DFT results

1. PdNb2S6 (space group C2/m), -2% uniaxial strain along [010]: rVV10 D(E) averaged from about 0.2 eV below to about 0.2 eV above E$_F$ 0.171 states/eV per atom, energy difference ΔE with respect to the unstrained lattice 3.772 meV atom⁻¹, uniaxial stress (tension positive) -3.068 GPa
2. W2HfS2Se2Te2 (space group P3m1): r2SCAN+D3(BJ) D(E) averaged from about 0.2 eV below to about 0.2 eV above E$_F$ 0.362 states/eV per atom
3. AlCo$_2$GaPd$_2$Ti$_2$ (space group P-4m2), on the lattice of Mn2Co2Pd2GaAl: r²SCAN D(E) averaged from about 0.2 eV below to about 0.2 eV above E$_F$ 0.346 states/eV per atom, spin polarisation near the Fermi level 45.17 %, highest spin moment of any atom 1.577 μ_B
4. BaF$_6$Rh (space group R-3m): vdW-DF D(E) averaged from about 0.2 eV below to about 0.2 eV above E$_F$ 0.835 states/eV per atom, spin polarisation near the Fermi level -96.91 %, highest spin moment of any atom 0.635 μ_B
5. AgCu$_3$ (space group P6$_3$/mmc): HSE D(E) averaged from about 0.2 eV below to about 0.2 eV above E$_F$ 0.237 states/eV per atom
6. C$_4$HfTi$_3$ (space group Cmmm), -3% biaxial strain in the (001) plane: HSE D(E) averaged from about 0.2 eV below to about 0.2 eV above E$_F$ 0.097 states/eV per atom
7. GaNdO$_3$ (space group Pm-3m): LDA D(E) averaged from about 0.2 eV below to about 0.2 eV above E$_F$ 1.910 states/eV per atom, spin polarisation near the Fermi level 100 %, highest spin moment of any atom 3.012 μ_B; vs observed: GaNdO3 (Pnma): ordered moment = 1.1 μB (for Nd, roughly, below about 1 K, by neutron diffraction, on a powder)
8. Pb$_2$Pt$_5$Sc (space group I4/mmm): SCAN+rVV10 D(E) averaged from about 0.2 eV below to about 0.2 eV above E$_F$ 0.574 states/eV per atom
9. Ba4Ir2AuZn (space group P-6m2): GGA-PBEsol D(E) averaged from about 0.2 eV below to about 0.2 eV above E$_F$ 0.772 states/eV per atom
10. CsF$_6$Pt (space group R-3m), -3% uniaxial strain along [1-100], other dimensions held: r²SCAN (remark: doubtful: a control may not isolate what it is meant to, or may not be quite as described) D(E) averaged from about 0.2 eV below to about 0.2 eV above E$_F$ 1.613 states/eV per atom
11. FeB-type BMn (space group Pnma): optPBE-vdW D(E) averaged from about 0.2 eV below to about 0.2 eV above E$_F$ 0.609 states/eV per atom, spin polarisation near the Fermi level 30.99 %, highest spin moment of any atom 1.818 μ_B
12. Ag$_3$Ru$_4$ (space group R-3m), -2% biaxial strain in the (0001) plane: GGA-PBEsol D(E) averaged from about 0.2 eV below to about 0.2 eV above E$_F$ 0.970 states/eV per atom, energy difference ΔE with respect to the unstrained lattice 19.11 meV atom⁻¹, average in-plane stress (σ$_{xx}$ + σ$_{yy}$)/2 (tensile > 0) -11.08 GPa
13. Co$_2$Ir$_2$Ru$_3$ (space group R-3m): r²SCAN D(E) averaged from about 0.2 eV below to about 0.2 eV above E$_F$ 1.072 states/eV per atom, spin polarisation near the Fermi level -16.79 %, highest spin moment of any atom 1.967 μ_B
14. MoSe$_2$Te$_4$Ti$_2$ (space group P3m1), on the lattice of Ta2MoSe2Te4: rev-vdW-DF2 D(E) averaged from about 0.2 eV below to about 0.2 eV above E$_F$ 0.503 states/eV per atom
15. Ti3MoC3N (space group R3m), -1.5% biaxial strain in the (10-10) plane: GGA-PBEsol D(E) averaged from about 0.2 eV below to about 0.2 eV above E$_F$ 0.364 states/eV per atom, energy difference ΔE with respect to the unstrained lattice 9.015 meV atom⁻¹, average in-plane stress (σ$_{xx}$ + σ$_{yy}$)/2 (tensile > 0) -10.03 GPa
16. WMg6 (space group Fm-3m): revTPSS D(E) averaged from about 0.2 eV below to about 0.2 eV above E$_F$ 1.108 states/eV per atom